First-principles data

monoclinic LiBi8InTe14 (P2/m), -4.5% uniaxial strain along [010] by PET-OMat-S+D3(BJ) (machine-learned potential) → volume 31.7 Å³ per atom
inverse spinel magnesium orthostannate (Imma) by r²SCAN → volume 11.5 Å³ per atom
M-YTaO4 (C2/c) by HSE06@PBE → calculated smallest direct gap 6.155 eV; vs observed: optical gap = 5.0 eV (single crystal, absorption edge from Tauc plots of polarized transmittance)
rhombohedral GaAlO3 (R32) by GGA-PBE (remark: doubtful) → hole mass (harmonic mean over directions) 1.532 m_e
SnSrTi2O6 (P4mm) by PBE+U (remark: doubtful) → hole mass (harmonic mean over directions) 0.734 m_e
GaAlAsBi (I212121), -2% biaxial strain in the (001) plane by r²SCAN → energy relative to the unstrained cell 6.470 meV/atom, mean in-plane stress, positive in tension -1.942 GPa
trigonal VCr2Ta3C6 (P3) by GGA-PBE → density of states within about 0.4 eV of the Fermi level 0.480 states/eV per atom
trigonal HgCd3S3Se (P3m1) by r²SCAN → lowest optical phonon at the zone centre (negative if imaginary) 21.36 cm⁻¹
magnesite (MgCO3) (R-3c), +2.4% uniaxial strain along [11-20] by GGA-PBE → energy relative to the unstrained cell 3.133 meV/atom, uniaxial stress, positive in tension 4.593 GPa
trigonal HfZr2CN2 (P-3m1) by MACE-MPA-0 (machine-learned potential) → formation energy -1.53 eV per atom
cubic PrO2 (Fm-3m) by LAK → density of states within about 0.2 eV of the Fermi level 1.869 states/eV per atom, mean Fermi velocity 1.735 10⁵ m/s
spinel Sn2SiN4 by MACE-MPA-0 (machine-learned potential) → Vickers hardness (empirical estimate) 18.51 GPa, longitudinal speed of sound in a polycrystal 7.389 km/s, transverse speed of sound in a polycrystal 4.314 km/s, elastic Debye temperature 629.6 K
trigonal WHfSTe3 (P3m1) by r²SCAN → density of states within about 0.2 eV of the Fermi level 0.275 states/eV per atom
tetragonal InBP2 (P-4m2), +4.5% biaxial strain in the (001) plane by r²SCAN (remark: doubtful: the gap is so narrow that the bands may be crossed or inverted) → calculated smallest direct gap 0.046 eV
monoclinic HfNb7N8 (P2/m) by PET-OMat-S (machine-learned potential) → formation energy -1.05 eV per atom
FeSeS (Pmn21) by PET-OMAD-S (machine-learned potential) → lowest optical phonon at the zone centre (negative if imaginary) 157.6 cm⁻¹
cubic Rb3Bi, +1.6% uniaxial strain along [110] by GGA-PBEsol → volume 44.5 Å³ per atom
epsilon-iron monosilicide, -4.5% uniaxial strain along [111], other dimensions held by GW (G0W0@PBE) (remark: doubtful: the gap is so narrow that the bands may be crossed or inverted) → calculated smallest direct gap 0.103 eV; vs observed: unstrained FeSi (cubic FeSi (B20), P213): smallest direct gap = 0.07 eV (single crystal, 7 K, spectroscopic ellipsometry)
monoclinic bismuth (Bi) (C2/m) by GGA-PBE → density of states within about 0.4 eV of the Fermi level 0.560 states/eV per atom
Ti2InC MAX phase by GGA-PBE → calculated band gap 0.00 eV; vs observed: band gap = 0 eV (a metal, no gap)
CoZnAsBr (R3m), +1.2% biaxial strain in the (0001) plane by GGA-PBEsol → density of states within about 0.2 eV of the Fermi level 0.388 states/eV per atom, mean Fermi velocity 3.744 10⁵ m/s, energy relative to the unstrained cell 1.208 meV/atom, mean in-plane stress, positive in tension 0.911 GPa
orthorhombic FeCo2Ni (Cmmm), -1% biaxial strain in the (001) plane by LDA → calculated band gap 0.00 eV
orthorhombic PtNiAlAs (Pmn2_1) by GGA-PBEsol (remark: doubtful: it includes the strain energy of another functional's geometry) → formation energy -0.49 eV per atom
rhombohedral ordered MoGe0.75Sn0.25 (R3m) by PET-MAD-S 1.6 (machine-learned potential) → formation energy 0.36 eV per atom
half-Heusler CoMnSb (F-43m) by GGA-PBEsol → bulk modulus 140 GPa
rhombohedral TaNbCN (R3m), +6.75% shear strain between [1-100] and [0001] by LDA → density of states within about 0.2 eV of the Fermi level 0.302 states/eV per atom, mean Fermi velocity 7.439 10⁵ m/s
InBN2 (P3m1) by r²SCAN → electron effective mass 0.20 electron masses
FeNi6O8 (R-3m) by PBE+U → volume 9.9 Å³ per atom
rhombohedral CaZnPI (R3m) by PET-MAD-S 1.6+D3(BJ) (machine-learned potential) (remark: doubtful: it relaxed to a cell whose proportions differ from the given one's by over 8%) → lowest optical phonon at the zone centre (negative if imaginary) 72.60 cm⁻¹
Y3GeN3O2 (Fmm2), -0.75% biaxial strain in the (001) plane by CHGNet 0.3.0 (machine-learned potential) → volume 13.1 Å³ per atom
CoAl (P213) by PW91 → density of states within about 0.2 eV of the Fermi level 0.740 states/eV per atom
rhombohedral Ti3NbCo8 (R3m), +1.5% biaxial strain in the (11-20) plane by GGA-PBEsol → energy relative to the unstrained cell 6.658 meV/atom, mean in-plane stress, positive in tension 6.470 GPa